Calculated properties

Calculations on dolomite calcium magnesium dicarbonate (R3̄) with optB86b-vdW yield an isotropic modulus of rigidity of 46.6 GPa, a polycrystalline Young's modulus E of 120 GPa, an isotropic transverse contraction ratio of 0.290, a single-crystal elastic constant C11 of 205 GPa, a single-crystal elastic constant C12 of 69.3 GPa and a single-crystal elastic constant C13 of 60.2 GPa. Experiment gives CaMg(CO3)2 (R-3) a shear modulus of 45 GPa (dolomite, isotropic polycrystalline average), a Young's modulus of 116.6 GPa (dolomite), a Poisson's ratio of 0.3 (dolomite, isotropic polycrystalline average), a C11 of 205 GPa (dolomite), a C12 of 71 GPa (ultrasonic) and a C13 of 57.4 GPa (dolomite, 298 K).

With HSEsol, we obtain for B₃Cd₄GdO₁₀ (Cm) a volume per atom of 12 Å3/atom. As measured, B3Cd4GdO10 (Cm) has a volume of 12.04 Å³/atom (293 K, diffraction).

Calculations on hexagonal close-packed rhenium with rev-vdW-DF2 yield a single-crystal elastic constant C33 of 686 GPa, a single-crystal elastic constant C44 of 160 GPa and a single-crystal elastic constant C66 of 176 GPa. Experiment gives Re (P63/mmc) a C33 of 717 GPa (hexagonal, single crystal, 293 K, ultrasonic), a C44 of 168.5 GPa (hcp, single crystal, lowest temperature with data) and a C66 of 171.4 GPa (hexagonal, single crystal, 298 K).

With r2SCAN+rVV10, we obtain for alpha-BeH2 (Ibam) an isotropic modulus of rigidity of 27.3 GPa, a polycrystalline Young's modulus E of 62.4 GPa, an isotropic transverse contraction ratio of 0.141, a single-crystal elastic constant C11 of 54.9 GPa, a single-crystal elastic constant C12 of 3.3 GPa and a single-crystal elastic constant C13 of 3.9 GPa.

Calculations on SeCl4 (C2/c) with r2SCAN0 yield a unit-cell parameter a of 16.928 Å, a unit cell dimension b of 9.971 Å, a unit cell dimension c of 15.439 Å and a unit cell parameter beta of 116.88 °.

Calculations on 3C-SiC (F-43m) with PBE+D3 yield an E_form of -0.3 eV atom⁻¹. Experiment gives it a formation enthalpy of -65.3 kJ/mol, or -0.338 eV/atom (cubic, beta, 298.15 K).

Calculations on monoclinic GeP (C2/m) with r2SCANh yield an E_form of 0.0 eV atom⁻¹. Experimentally, it has a formation enthalpy of -21 kJ/mol, or -0.109 eV/atom (298.15 K).

Calculations on γ-silver monoiodide with LDA yield a unit-cell parameter a of 6.351 Å. As measured, it has a = 6.473 Å (sphalerite, 298 K).

Calculations on alpha-strontium metasilicate (C2/c) with HSE06 yield a theoretical smallest direct band-gap energy Eg,dir of 6.47 eV.

Calculations on double perovskite cesium sodium iron chloride with vdW-DF3-opt2 yield an E_form of -1.7 eV atom⁻¹.

With r2SCANh, we obtain for orthorhombic lanthanum gallium oxide (Pnma) (remark: of the electrons alone, at long wavelengths) an optical index n of 2.10 and a birefringence of 0.0341.

Calculations on α-copper indium selenide with revTPSS yield a sound velocity, longitudinal of 3.88 km s⁻¹, a transverse acoustic velocity of 1.89 km s⁻¹ and a Debye temperature of 215 K. As measured, it has a longitudinal speed of sound of 3.77 km/s (diamond-like, literature experiment), a transverse speed of sound of 1.982 km/s (polycrystal, 295 K, ultrasonic pulse-echo) and a Debye temperature of 221.9 K (chalcopyrite).